Simulation summary

Q: What does DFT-PBE give for IrPtGe2 (No. 26) ((010)-plane biaxial strain: -1.2%)?
A: The atomic volume is 16.2 Å³ per atom.

Task: estimate the PET-MAD-S 1.6 (machine-learned potential) result for HfZr5N6 (P-6m2) (+2.4% biaxial strain in the (10-10) plane).
Answer: atomic volume 12.4 Å³ per atom

Q: What does PBEsol+SOC give for TeSe (No. 123) (uniaxial strain ε = -0.75% along [110])?
A: The calculated E_gap is 0.00 eV.
When unstrained Se0.5Te0.5 (alloy, P3121) is measured, the optical gap is 0.75 eV (approximate, nominal composition, optical absorption).

Task: estimate the DFT-PBE result for GaYN2 (No. 156).
Answer: B_0 118 GPa

Task: estimate the HSE06@PBE result for InI3 (P21/c) (-3% biaxial strain in the (001) plane).
Answer: calculated E_g (direct) 2.969 eV

Task: estimate the PBE+D3(BJ) result for WReSe4 (P-6m2) (at 1 GPa).
Answer: electronic density of states near the Fermi level (within about 0.2 eV) 0.550 states/eV per atom

Q: What does PW91 give for Li5Cl4Br (I4/mmm) (at 4 GPa)?
A: The directionally averaged hole effective mass (harmonic mean) is 0.910 m0.

Q: What does DFT-PBE give for ordered Hf0.25Ti0.75Si (No. 31) (remark: doubtful: the average over energy may be far from the value at the Fermi level itself, and can even change the other way)?
A: The electronic density of states near the Fermi level (within about 0.4 eV) is 0.355 states/eV per atom.

Q: What does r2SCAN+rVV10 give for Mg2Co3O5 (No. 44)?
A: The largest atomic spin magnetic moment is 2.602 Bohr magnetons.

Q: What does DFT-PBE give for HfZrTiN3 (Imm2) (+1.6% biaxial strain in the (001) plane, other dimensions held)?
A: The electronic density of states near the Fermi level (within about 0.2 eV) is 0.414 states/eV per atom, the energy difference ΔE with respect to the unstrained lattice is 10.36 meV atom⁻¹ and the mean biaxial stress (tension positive) is 9.165 GPa.

Task: estimate the SevenNet-0 (machine-learned potential) result for SrCa6Si (P4/mmm).
Answer: G_VRH 6.65 GPa, VRH Young's modulus 17.61 GPa, C11 20.60 GPa, C12 13.80 GPa, C13 13.37 GPa and C33 30.16 GPa

Q: What does DFT-PBE give for defect chalcopyrite HgAl2Te4?
A: The directionally averaged hole effective mass (harmonic mean) is 0.257 m0.

Q: What does DFT-PBEsol give for rutile tin(IV) oxide (No. 136)?
A: The lattice constant a is 4.773 Å, the cell length c is 3.217 Å, the density is 6.830 g/cm3, the average nearest-neighbor distance ⟨d_NN⟩ is 2.067 Å, the shortest O–neighbor distance in the first coordination shell is 2.067 Å and the longest O bond length in the first coordination shell is 2.073 Å.
When it is measured, a = 4.74, c = 3.187 Å (powder, room-temperature XRD) and the density is 7 g/cm³ (tetragonal).

Task: estimate the PET-OMAD-S (machine-learned potential) result for PbNbO3 (No. 221) ((001)-plane biaxial strain: -2.4%).
Answer: atomic volume 12.8 Å³ per atom

Q: What does DFT-PBEsol give for chalcopyrite zinc silicon diphosphide (No. 122) (with the lattice vectors of ZnGeP2) (remark: doubtful)?
A: The CBM effective mass is 0.32 m0.
As measured, unstrained ZnSiP2 (I-42d) has an electron mass of 0.11 m_e (300 K, Hall effect).

Q: What does HSE06@PBE give for a sheet of CaSnO2?
A: The calculated E_g (direct) is 2.749 eV.

Task: estimate the DFT-PBE result for ZrNbN2 (No. 123) ((110)-plane biaxial strain: -1.2%) (remark: without LO-TO splitting).
Answer: highest phonon wavenumber at q = 0 (without LO–TO splitting) 548 cm⁻¹

Q: What does DFT (LDA) give for Fe2CoNi (No. 47) ((001)-plane biaxial strain: +2%)?
A: The longest Fe bond length in the first coordination shell is 2.465 Å and the strain perpendicular to the (001) plane is -0.914 %.

Task: estimate the PET-OMat-S (machine-learned potential) result for Sc5Al2N7 (No. 166).
Answer: B_0 202 GPa

Q: What does PET-OMat-S (machine-learned potential) give for RuSiS4 (Cmmm) (remark: without LO-TO splitting)?
A: The highest phonon wavenumber at q = 0 (without LO–TO splitting) is 432 cm⁻¹.

Q: What does DFT-PBE give for wurtzite lithium chloride?
A: The calculated E_gap is 5.95 eV.
Experimentally, LiCl (phase not stated) has a band gap of 9.4 eV (minimum gap).

Q: What does MACE-MPA-0+D3(BJ) (machine-learned potential) give for ordered Cd0.5Hg0.5S (No. 46)?
A: The energy relative to the R3m ordering is 0.206 meV atom⁻¹.

Q: What does DFT (LDA) give for Sr2TiPbO6 (No. 123) (remark: doubtful: it includes the strain energy of another functional's geometry)?
A: The formation energy from the elements is -2.76 eV atom⁻¹.

Q: What does r2SCAN+D3(BJ) give for Mg3CdZn4O8 (Pm) (+4.5% shear strain between [001] and [010])?
A: The calculated E_g (direct) is 1.657 eV.